DFT-PBEsol run on TaCu2Ga (No. 225) finished: volume = 14 Å³/atom
DFT-PBEsol run on SiTiC (Cmmm) finished: volume = 12 Å³/atom
DFT-r2SCAN run on CsK2Bi (No. 225) finished: volume = 42 Å³/atom
DFT-PBEsol run on In2AlP3 (No. 44) finished: volume = 24 Å³/atom
DFT (LDA) run on β-LiAl (Fd-3m), at 20 GPa finished: volume = 12 Å³/atom
DFT-PBEsol run on vacancy-ordered double perovskite Cs2SnCl6 (Fm-3m), at 6 GPa finished: volume = 24 Å³/atom [experimental value: Cs2SnCl6 (Fm-3m) at ambient pressure: volume 30.77 Å³/atom (diffraction)]
PET-OMAD-S (machine-learned potential) run on HT-LiCoO2 finished: volume = 8 Å³/atom [experimental value: volume 8.04 Å³/atom (298 K, diffraction)]
PET-MAD-S 1.6 (machine-learned potential) run on RuWN (No. 129) finished: volume = 11 Å³/atom
DFT-PBEsol run on BaAlSi (No. 187) finished: volume = 27 Å³/atom
PET-OMat-S (machine-learned potential) run on SrGaSnH (P3m1), +3% uniaxial strain along [0001] finished: volume = 23 Å³/atom [experimental value: unstrained SrGaSnH (P3m1): volume 22.59 Å³/atom (diffraction)]
PBE+D3(BJ) run on B1 LiCl finished: volume = 16 Å³/atom [experimental value: volume 17.00 Å³/atom (diffraction)]
DFT-PBEsol run on cubic BSb finished: volume = 18 Å³/atom
DFT-PBEsol run on B2NAs (No. 115), +3% uniaxial strain along [110] finished: volume = 10 Å³/atom
DFT-r2SCAN run on InW (Pm-3m) finished: volume = 18 Å³/atom
DFT-PBE run on rorisite (CaFCl), at 4 GPa finished: volume = 17 Å³/atom [experimental value: CaFCl (P4/nmm) at ambient pressure: volume 17.23 Å³/atom (diffraction)]
DFT (LDA) run on 2H-AlN, -2.25% biaxial strain in the (0001) plane finished: volume = 10 Å³/atom [experimental value: unstrained AlN (P63mc): volume 10.43 Å³/atom (diffraction)]
PET-OMAD-S (machine-learned potential) run on In2SbP (P-4m2) finished: volume = 30 Å³/atom
DFT-PBEsol run on ilmenite KSbO3 finished: volume = 15 Å³/atom [experimental value: volume 15.11 Å³/atom (diffraction)]
DFT-r2SCAN run on beta-WB (No. 63) finished: volume = 10 Å³/atom [experimental value: WB (I41/amd): volume 10.27 Å³/atom (diffraction)]
AM05 run on half-Heusler TiCoSb (No. 216), at 8 GPa finished: volume = 16 Å³/atom
PET-OMAD-S+D3(BJ) (machine-learned potential) run on zinc-blende AlP (F-43m) finished: volume = 20 Å³/atom
DFT-PBEsol run on LaYSn6 (No. 225) finished: volume = 26 Å³/atom
DFT-PBEsol run on GaAl2P3 (No. 119), +1.6% uniaxial strain along [001] finished: volume = 20 Å³/atom
DFT-PBE run on Zr2TiN3 (No. 164) finished: volume = 11 Å³/atom
Tersoff (force field) run on ordered Ge0.75Si0.25 (No. 115), +1.5% uniaxial strain along [001] finished: volume = 22 Å³/atom
DFT-PBE run on YCu (No. 221) finished: volume = 21 Å³/atom
DFT-r2SCAN run on cubic Li3Sb, +0.5% uniaxial strain along [111] finished: volume = 18 Å³/atom [experimental value: unstrained Li3Sb (Fm-3m): volume 17.64 Å³/atom (diffraction)]
DFT-r2SCAN run on cubic BAs, +2.4% biaxial strain in the (110) plane finished: volume = 14 Å³/atom [experimental value: unstrained BAs (F-43m): volume 13.63 Å³/atom (diffraction)]
PBE+D2 run on graphite (C) (No. 194), +2.4% biaxial strain in the (0001) plane finished: volume = 9 Å³/atom [experimental value: unstrained C (P63/mmc): volume 8.82 Å³/atom (diffraction)]
AM05+SOC run on Pt (Fm-3m) finished: volume = 15 Å³/atom [experimental value: volume 15.08 Å³/atom (diffraction)]
DFT-PBE run on Mg3Sn2S2 (No. 166) finished: volume = 23 Å³/atom
PET-MAD-S 1.6 (machine-learned potential) run on zinc-blende GaSb (No. 216) finished: volume = 29 Å³/atom